Q: What does LDA give for alpha-BeCl2 (space group Ibam) (+1.2% biaxial strain in the (001) plane)?
A: The calculated smallest direct gap is 6.256 eV.

Task: estimate the mBJ result for monoclinic In₈Te₂Se₃S₃ (space group Cm).
Answer: electron effective mass m* 0.19 m₀

Q: What does LDA give for tetragonal AgTa₂ (space group I4/mcm) (same cell size and shape as Ta₂Ni)?
A: The electronic DOS in a window of about ±0.2 eV centered on the Fermi energy is 0.634 states/eV per atom.

Task: estimate the PET-OMat-S (machine-learned potential) result for trigonal GeSi₃ (space group P3m1) (remark: without LO-TO splitting).
Answer: top zone-centre optical mode 483 1/cm
Experiment gives Si0.75Ge0.25 (diamond-type random alloy, Fd-3m) a highest zone-centre phonon of 502 cm⁻¹ (film, 300 K, Raman scattering).

Task: estimate the r2SCAN+D3(BJ) result for rhombohedral indium monotelluride (space group R3m).
Answer: volume 36.0 Å³/atom
In experiments on InTe (Fm-3m), the volume is 29.22 Å³/atom (diffraction).

Q: What does r²SCAN give for tetragonal Hf₂CaBaO₆ (space group P4/mmm)?
A: The min. optical phonon freq. at Γ (imag. as negative) is -141.3 1/cm.

Q: What does r²SCAN give for orthorhombic AuLaCaSi₃ (space group Amm2)?
A: The unit-cell parameter a is 4.246 Å, the lattice constant b is 8.767 Å, the lattice constant c is 14.21 Å, the mass density is 5.781 g/cm3, the average nearest-neighbor distance is 2.641 Å and the shortest center-to-vertex distance in the La coordination polyhedron is 3.149 Å.

Task: estimate the SevenNet-0 (machine-learned potential) result for tetragonal In₂PSb (space group P4̄m2).
Answer: heat of formation -0.12 eV atom⁻¹

Task: estimate the PBE+D3(BJ) result for hexagonal VWS₄ (space group P6̄m2) (ε_biax = +3% in the (101̄0) plane).
Answer: volume 17.8 Å³/atom

Task: estimate the PBE result for tetragonal ZnMg₄S₅ (space group I4/m).
Answer: calculated band gap 1.85 eV

Task: estimate the GFN1-xTB (tight binding) result for tetragonal MoW₇ (space group P4̄m2) (-1.6% axial strain in the [001] direction).
Answer: volume 17.6 Å³/atom

Q: What does PBEsol give for rock salt thorium mononitride (space group Fm3̄m)?
A: The electronic DOS in a window of about ±0.2 eV centered on the Fermi energy is 0.465 states/eV per atom, the average vF is 7.414 10⁵ m/s, the GH is 93.71 GPa, the VRH-averaged elastic modulus E is 242.0 GPa, the elastic stiffness c11 is 367.1 GPa and the elastic stiffness c12 is 106.5 GPa.

Task: estimate the r²SCAN result for a free-standing 2D crystal of PtZrSn₂S₄Se₄ (uniaxial strain εyy = +3%, y in-plane and ⊥ shortest lattice vector).
Answer: lateral strain ε_lat (in-plane) -0.775 %

Q: What does HSE06@PBE give for trigonal ZnMgO₂ (space group P3m1) (-1% axial strain in the [0001] direction)?
A: The calculated band gap is 3.42 eV.
Experiment gives Mg0.5Zn0.5O (alloy) a band gap of 4.5 eV (film, metastable solid solution).

Task: estimate the HSE06 result for a free-standing 2D crystal of germanium diselenide (in-plane εxx = εyy = +3.2%).
Answer: calculated smallest direct gap 1.127 eV

Q: What does PBE give for rhombohedral Sc₂YAlO₆ (space group R32)?
A: The volume is 12.2 Å³/atom.